Calculated properties

| Crystal | Space group | measured | Theory | Remark | Result |
|---|---|---|---|---|---|
| Li2PbCl6 | C2/m | - | r2SCAN+rVV10 | - | calculated smallest direct band-gap energy Eg,dir 1.67 eV |
| MgBaSbH | P3m1 | - | hybrid DFT (HSE06) | - | calculated smallest direct band-gap energy Eg,dir 2.74 eV |
| Cs4Mo3O12H2 | P-1 | - | DFT (r2SCAN) | - | calculated smallest direct band-gap energy Eg,dir 4.31 eV |
| LiPO3 | P3_1 | - | r2SCAN+rVV10 | - | calculated smallest direct band-gap energy Eg,dir 6.41 eV |
| AlHF2 | P1 | - | hybrid DFT (HSE06) | - | calculated smallest direct band-gap energy Eg,dir 6.63 eV |
| GaInBeTe4 | I-4 | - | hybrid DFT (HSE06) | - | calculated smallest direct band-gap energy Eg,dir 1.77 eV |
| SrLi2O2 | P-3m1 | - | DFT (r2SCAN) | - | calculated smallest direct band-gap energy Eg,dir 3.81 eV |
| RbGeI3 | P2_12_12_1 | - | hybrid DFT (HSE06) | - | calculated smallest direct band-gap energy Eg,dir 1.80 eV |
| monazite PrPO4 | - | - | hybrid DFT (HSE06) | 4f levels left out | calculated smallest direct band-gap energy Eg,dir 7.50 eV |
| ordered Ga0.5Al0.5N | R3m | - | HSE06+D3 | - | calculated smallest direct band-gap energy Eg,dir 4.21 eV; ρ_calc 4.87 g/cm3; decomposition energy ΔEd (compound minus competing phases) 23 meV/atom |
| AlCoBi2O6 | R3 | - | r2SCAN+U | - | calculated smallest direct band-gap energy Eg,dir 2.32 eV |
| LaC3N3 | Fm-3m | - | hybrid DFT (HSE06) | - | calculated smallest direct band-gap energy Eg,dir 5.75 eV |
| MgBa2H6 | P-3m1 | - | hybrid DFT (HSE06) | - | calculated smallest direct band-gap energy Eg,dir 3.97 eV |
| Ag2S | Cmcm | Ag2S (P21/c): band gap = 1.0 eV (diffuse reflectance spectroscopy) | hybrid DFT (HSE06) | - | calculated smallest direct band-gap energy Eg,dir 2.11 eV |
| SnCs2O2 | P2_1/m | - | vdW-DF-cx | - | calculated smallest direct band-gap energy Eg,dir 1.76 eV |
| Pb2CsF5 | I4/mcm | - | hybrid DFT (HSE06) | - | calculated smallest direct band-gap energy Eg,dir 5.33 eV |